As measured, unstrained SrTiO3 (perovskite, Pm-3m) has a smallest direct gap of 3.75 eV (ellipsometry). Calculations on cubic strontium titanium trioxide (under biaxial strain of +2.4% in the (001) plane) with PBE+U yield a calculated lowest direct band-gap energy E_dir of 2.501 eV. With PBE, we obtain for Sc2AsPO8 in I-4m2 (remark: doubtful) a conduction-band effective mass of 0.90 m₀. Calculations on GeSiN2O in Cc with PBEsol yield a density ρ of 3.724 g/cm^3, an average nearest-neighbor distance ⟨dNN⟩ of 1.709 angstrom, a lattice parameter along the a axis of 11.47 angstrom, a unit-cell parameter b of 9.167 angstrom, a c lattice constant of 5.636 angstrom and an angle β between the conventional lattice vectors a and c of 119.4 deg. Calculations on ordered InAs0.5Sb0.5 in P-4m2 with RPBE+D3 yield an E_f of -0.2 eV per atom. As measured, HfN (Fm-3m) has a volume of 11.53 Å³/atom (diffraction). Calculations on rock-salt hafnium(III) nitride in Fm-3m with r2SCAN yield a mean atomic volume of 12 Å3/atom. When GaPO4 (C2221) is measured, the volume is 13.89 Å³/atom (diffraction). With PET-OMAD-S+D3(BJ) (machine-learned potential), we obtain for GaPO4 in C2221 a mean atomic volume of 13 Å3/atom. With r2SCAN, we obtain for SnPbCd2Zn4Te8 in Pm (-2.4% biaxial strain in the (010) plane) an E_strained − E_unstrained of 6.560 meV atom⁻¹ and a half-trace of the in-plane stress tensor (compression negative) of -1.280 GPa. With HSE06@PBE, we obtain for calcium pyroniobate in Fd-3m a calculated lowest direct band-gap energy E_dir of 3.704 eV. Calculations on WAs in I41md with PBEsol yield an elastic stiffness c13 of 171.3 GPa, an elastic stiffness c33 of 270.2 GPa and an elastic stiffness c44 of 80.47 GPa. Calculations on Ni2PrSb2 in I4/mmm with PBE (remark: not the ground state) yield an average DOS within approximately ±0.2 eV of the Fermi level of 1.914 states/eV per atom, a spin polarization near the Fermi level of 75.70 % and a highest spin magnetic moment among all atomic sites of 2.226 μB. Calculations on CoRuSi2 in P2_1 (under biaxial strain of -3% in the (001) plane) with PET-OMat-S (machine-learned potential) yield an E_strained − E_unstrained of 22.32 meV atom⁻¹ and a half-trace of the in-plane stress tensor (compression negative) of -10.26 GPa. With SevenNet-l3i5 (machine-learned potential), we obtain for pyrite-type copper disulphide (starting from the Pbca phase) (remark: doubtful: it includes the strain energy of another functional's geometry) a relative total energy (Pnnm phase taken as zero) of -5.29 meV atom⁻¹. With PBE, we obtain for InAg3 in Cmmm (remark: doubtful) an average DOS within approximately ±0.2 eV of the Fermi level of 0.317 states/eV per atom, an average electron speed at the Fermi level of 10.36 10⁵ m/s and a relative total energy (P-6m2 phase taken as zero) of 38.23 meV atom⁻¹. With PBEsol, we obtain for CoCrSr2O6 in P4/mmm an E_f of -2.2 eV per atom. Calculations on Sn2AuCu3Ag2 in Pm (under biaxial strain of +1% in the (001) plane) with LDA yield an average DOS within approximately ±0.2 eV of the Fermi level of 0.273 states/eV per atom, an E_strained − E_unstrained of 1.474 meV atom⁻¹ and a half-trace of the in-plane stress tensor (compression negative) of 1.538 GPa. With MS2, we obtain for AgRu3Nb2 in R-3m an average DOS within approximately ±0.2 eV of the Fermi level of 1.611 states/eV per atom.